Crystal & Space group & Functional & Result & lab value \\
\hline
Bi$_{2}$NiInO$_{6}$ & #7 & r2SCAN meta-GGA & average spin moment per Ni atom including induced moments 1.99 Bohr magnetons & - \\
TiO2 & Pnma & r2SCAN shifted to the HSE06 gap & long-wavelength index of refraction 2.36; high-frequency dielectric constant 5.56; 589 nm refractive index 2.46; Δn (long-wavelength limit) 0.228; Δn(589 nm) 0.249; Abbe's number 18 & TiO2 (P42/mnm): electronic permittivity 6.34 (average over crystal directions); TiO2 (phase not stated): refractive index 2.584 (single crystal), size of the birefringence 0.287 (single crystal) \\
Y$_{2}$In$_{5}$Sn & #55 & r2SCAN meta-GGA & maximum ρλ over the transport axes 16.9 ×10⁻¹⁶ Ω m² & - \\
BaRh$_{2}$IrGa$_{4}$ & #166 & r2SCAN meta-GGA & intraband plasma frequency 3.95 eV; root-mean-square Fermi velocity 5.23 ×10⁵ m/s; ρ$_{0}$ × λ 18.2 ×10⁻¹⁶ Ω m²; lowest Drude plasma frequency 1.46 eV; ħω_p (max) 4.73 eV; electrical resistivity times electron mean free path (ρ·λ) for transport along the best axis 12.9 ×10⁻¹⁶ Ω m² & - \\
Sr$_{2}$Pd$_{3}$ZnGe$_{4}$ & #115 & r2SCAN meta-GGA & Bader partial charge averaged over Sr sites 1.40 e; Bader partial charge averaged over Pd sites -0.75 e; Bader partial charge averaged over Zn sites 0.13 e; Bader partial charge averaged over Ge sites -0.17 e & - \\
ZnNb$_{6}$Te$_{8}$ & #147 & r2SCAN meta-GGA & electric field gradient V$_{zz}$ at Zn 0.63 ×10²¹ V/m²; η$_{Q}$(Zn) 0.00; magnitude of e²qQ/h at the Zn site 1.86 MHz; highest Zn NQR frequency 0.559 MHz; electric field gradient V$_{zz}$ at Nb -3.49 ×10²¹ V/m²; η$_{Q}$(Nb) 0.53 & - \\
ZrBeHg & #63 & r2SCAN meta-GGA & Zr 4d orbital occupancy per atom 3.1; zirconium 4d band centre (filled states only, Fermi level at zero) -1.72 eV; Hg 5d orbital occupancy per atom 9.9; mercury 5d band centre (filled states only, Fermi level at zero) -8.07 eV & - \\
NiRh$_{5}$Zn$_{4}$ & #123 & r2SCAN meta-GGA & reflectance at 450 nm 56 %; reflectance at 550 nm 56 %; reflectance at 633 nm 56 %; reflectance at 650 nm 57 % & - \\